LuIrSi in Pnma, at the r2SCAN equilibrium geometry, lattice constants ordered b < a < c
functional: r2SCAN + Boltzmann transport with a constant mean free path
remark: not checked against measurements
transverse orbital magnetoresistance Δρ/ρ at Bλ = 100 T nm (averaged over three axes): 0.54 %
transverse orbital magnetoresistance Δρ/ρ at Bλ = 1000 T nm (averaged over three axes): 27 %
orbital Δρ/ρ (B ∥ I, three-axis average, Bℓ = 100 T nm): 0.27 %
orbital Δρ/ρ (B ∥ I, three-axis average, Bℓ = 1000 T nm): 9.6 %

bare (111) face of copper, (cyclopentadienyl)tris(dimethylamido)hafnium adsorbed on a full inhibitor layer of methanethiol (bound by MeSH → CH3S* + ½ H2; 6.1 per nm²), less one molecule per cell,, slab cell with a surface area of 1.48 nm²
functional: r2SCAN+rVV10
smallest separation between an Hf atom of the molecule and an H atom of an inhibitor: 2.96 angstrom
Hf height of the precursor above the pristine layer's top heavy atom: 3.3 angstrom
net charge of the adsorbed molecule by Bader charge analysis: 0.01 e

H/Ru(0001) (1 ML, fcc hollow), N atom (bonded to C and N, and to Ru of the surface) of intact adsorbed 1,2,4-triazole, surface coverage 0.99 nm⁻²
functional: PBEsol ΔSCF on r2SCAN+rVV10 geometries
remark: its lab check passed, but had no case like this
binding energy of the N 1s photoemission line (zero at the Fermi level, calibrated using one measured line): 400.02 eV

IGZO in P2/m, Li_Zn–Sn_In center, Ga and Zn ordered in rows, charge 0, on the In site with 6 O at 2.17 to 2.23 Å, atom: Sn with 6 O at 2.05 to 2.14 Å, part of the defect
functional: PBEsol ΔSCF on r2SCAN geometries
remark: such values missed their lab check, which had only other elements
Sn 3d XPS chemical shift vs. Sn on the Ga site (q = +1): -0.61 eV

MgAu2Ga in P63/mmc
functional: DFT (r2SCAN)
cell parameter a: 4.3851 angstrom
unit-cell edge length c: 8.687 angstrom
experimental value: a = 4.402, c = 8.54 Å (297 K, X-ray diffraction)

low quartz (silicon dioxide), Fᵢ
functional: hybrid DFT (HSE06)
remark: the guest may have taken a host atom's site
minimum F–Si interatomic distance in charge state +1: 1.68 angstrom

m-hafnium dioxide, Nᵢ, charge +2, spin 1/2, about C1 symmetry, nucleus: Hf with 7 O at 2.03 to 2.26 Å and 1 N at 2.93 Å, 2.93 Å from the atom with the most spin
functional: r2SCAN on HSE06 geometries
spin density integrated over the atom's Voronoi cell: 0.008 electrons

clean GaN(0001) 2x2, Ga adatom model, reaction HCl(g) → Cl* + H* (dissociative adsorption; Cl goes to the Ga adatom and H to the Ga rest atom) at an adatom and the nearest rest atom (bare Ga and bare Ga), lateral cell area of 1.05 nm²
functional: RPBE//r2SCAN+rVV10
remark: not checked against measurements
binding energy before reaction (negative if bound): -0.02 eV
reaction energy relative to the separated reactants: -1.62 eV

reaction of HCl with Ge(OH)₂(SiH₃)₂ in water to give GeCl(OH)₂(SiH₃) and SiH₄, 1 M undissociated species in pure water, implicit solvent only
functional: r2SCAN-D4/SMD//B3LYP-D4
remark: checked against only a few measurements
ΔG_rxn at 25 °C: -78.2 kJ mol⁻¹

loss of one Cl atom from adsorbed AlCl₃ to the surface, forming AlCl₂* and Cl*, on Al-terminated Al₃Ta(110)
functional: harmonic transition-state theory on rev-vdW-DF2
remark: this method missed its lab check on barriers
log10(k1/s⁻¹), forward step, T = 200 °C: 7.5
log10(k1/s⁻¹), forward step, T = 300 °C: 8.5
log10(k1/s⁻¹), forward step, T = 400 °C: 9.2
base-10 logarithm of the per-site reverse rate constant in s⁻¹ at 300 °C and unit coverages: 11.9
reactive sticking coefficient at 300 °C (log10): 0.0

bare Si(100) slab with p(2×2) dimer buckling, C atom (bonded to 3 H and O) of intact adsorbed SiMe3(OMe), surface coverage 0.85 nm⁻²
functional: r2SCAN ΔSCF on r2SCAN+rVV10 geometries
remark: its lab check passed, but had no case like this; at best metastable, as a reacted form is lower; less sure, as electrons probably drifted into a level that the hole pulls down
C 1s BE (vs. E_vac of the adsorbate-free surface, one-point calibration to experiment): 292.00 eV

bare (110) face of tungsten, reaction MoOCl4 → MoOCl3* + Cl* at a full inhibitor layer of aniline (bound by aniline → C6H6N* + ½ H2; 2.0 per nm²), less one molecule per cell,, slab cell with a surface area of 1.48 nm²
functional: r2SCAN+rVV10
qB(reacting Mo, TS) from Bader charge analysis: 1.11 e
qB(reacting Cl, TS) from Bader charge analysis: -0.62 e